Calculated properties

Task: estimate the r²SCAN result for Eu₄MgSe₂Te₃ [No. 160] (remark: without LO-TO splitting).
Answer: highest zone-center phonon 217 cm⁻¹

Q: What does HSE give for ZrCuGaAl [Pmmm] (remark: doubtful: it includes the strain energy of another functional's geometry)?
A: The formation energy is -0.50 eV per atom.

Task: estimate the PET-OMat-S (machine-learned potential) result for Cs₂ZnH₄ [No. 139].
Answer: volume 19.4 Å³ per atom

Task: estimate the GGA-PBEsol result for chalcopyrite lithium aluminum ditelluride.
Answer: volume 29.5 Å³ per atom

Measurements on CrSi2 (P6422) find a highest zone-centre phonon of 456 cm⁻¹ (single crystal, 295 K, circularly polarised Raman).
Task: estimate the DFT-LDA result for chromium disilicide [No. 139] (remark: without LO-TO splitting).
Answer: highest zone-center phonon 501 cm⁻¹

Task: estimate the DFT-LDA result for Ti₂Pt₂SiGe [No. 115].
Answer: energy of mixing from TiPtGe and TiPtSi in the F-43m structure -1.368 meV/atom

Q: What does LDA+SOC give for B1 indium mononitride (uniaxial strain ∥ [111]: +1%)?
A: The density of states within about 0.2 eV of the Fermi level is 0.051 states/eV per atom.

Q: What does HSE give for BaHfP2O8 [C2/m]?
A: The computed band gap is 6.82 eV.